Formula; Symmetry; Case; Theory; Average volume per atom [Å³ per atom]; lab value
trigonal Zr21Si6C6N22; P-3m1; -; r2SCAN meta-GGA; 12; -
triclinic Mo2NiO7; P-1; -; r2SCAN+U+rVV10; 14; -
hexagonal Ti4C3As; P63/mmc; -; r2SCAN meta-GGA; 12; -
triclinic La2CuO6; P-1; -; r2SCAN+U+rVV10; 12; -
CaY7Si8Te24; R3; -; r2SCAN meta-GGA; 35; -
orthorhombic Ru2Ca3O7; Cmc21; -; r2SCAN+rVV10; 12; -
monoclinic Pb2Se3; C2/m; -; r2SCAN+rVV10; 30; -
tetragonal Hg2Pd5La; I4/mmm; -; r2SCAN meta-GGA; 18; -
orthorhombic CdMg3O4; Pmmm; -; r2SCAN meta-GGA; 10; -
alpha-Ga4GeO8; -; -; HSE06 hybrid DFT; 11; volume 10.84 Å³/atom (diffraction)
orthorhombic HfIn2O3; Pnma; -; r2SCAN+rVV10; 19; -
triclinic In4TeSe5; P1; -; r2SCAN meta-GGA; 28; -
monoclinic Ag2Ba2Te3; C2/m; -; r2SCAN meta-GGA; 35; -
Na3GaO2(O2); P-1; -; r2SCAN meta-GGA; 14; -
orthorhombic ThBaS3; Pnma; -; r2SCAN meta-GGA; 28; -
LiLu(CN2)2; Pbcn; -; r2SCAN+rVV10; 12; -
cubic Laves phase Ru2La; -; -; r2SCAN+rVV10; 19; volume 19.10 Å³/atom (diffraction)
hexagonal Bi4Sn2Ti12KSb8; P6/mmm; -; r2SCAN+rVV10; 24; -
hexagonal Co2La; P6/mmm; -; r2SCAN meta-GGA; 20; -
tetragonal Mn2SbTe; I-42d; -; r2SCAN meta-GGA; 31; -
tetragonal CdPt4BaB2; I-42m; -; DFT (PBEsol); 20; -
HfNiAs; P-6m2; no spin; r2SCAN meta-GGA; 15; -
rhombohedral RaBa23Bi15O64N; R3m; -; DFT (PBEsol); 18; -
Y2RuO6; P21/c; -; r2SCAN meta-GGA; 13; -